Calculated properties

1. La<sub>2</sub>O(CN<sub>2</sub>)<sub>2</sub> in No. 15: r2SCAN volume 13.9 Å^3/atom; vs measured: volume 13.86 Å³/atom (diffraction)
2. RbCr<sub>2</sub>F<sub>6</sub> in No. 227: PBE E<sub>form</sub> -2.60 eV/atom
3. BaCrF<sub>4</sub> in No. 140: a test of r²SCAN+U's magnetic order (no splitting calculated) average altermagnetic spin splitting (HSE06) 0.000 eV
4. NiFeO(PO<sub>4</sub>) in No. 15: HSE06 volume 10.9 Å^3/atom; vs measured: NiFeO(PO4) (Pnma): volume 10.75 Å³/atom (diffraction)
5. AgGaSiS4 in I-4: HSEsol volume 20.8 Å^3/atom
6. RbNaTe in No. 194: r²SCAN+rVV10 density 3.61 g/cm³, atomization energy per atom 2.65 eV/atom
7. BaAgP in P-6m2: r2SCAN volume 26.2 Å^3/atom; vs measured: BaAgP (P63/mmc): volume 25.76 Å³/atom (diffraction)
8. LuZr<sub>2</sub>N<sub>2</sub> in No. 166: r2SCAN density 8.52 g/cm³, energy above the convex hull of competing phases 53 meV per atom, atomization energy per atom 6.66 eV/atom, Fermi-level density of states 0.52 per eV per atom
9. Cs<sub>2</sub>TiNbSe<sub>6</sub> in No. 8: r²SCAN+rVV10 Se p character at E<sub>F</sub> 95 %
10. Y(OH)F2·H2O in Pnma, orbitals: F H O Y: r²SCAN+rVV10 relative O-p weight at the conduction band edge of the isolated layer 9 %, proportion of yttrium s states at the bottom of the conduction band of a free-standing single layer 13 %, proportion of yttrium d states at the conduction-band edge of an isolated monolayer 1 %
11. MnCr2O8 in Pnnm, element: Li: r²SCAN+U mean potential for lithium intercalation 4.36 V, theoretical specific capacity for lithium insertion 91 mAh/g
12. Hf<sub>6</sub>Ti<sub>2</sub>P in No. 189, spin polarization neglected: r2SCAN volume 19.9 Å^3/atom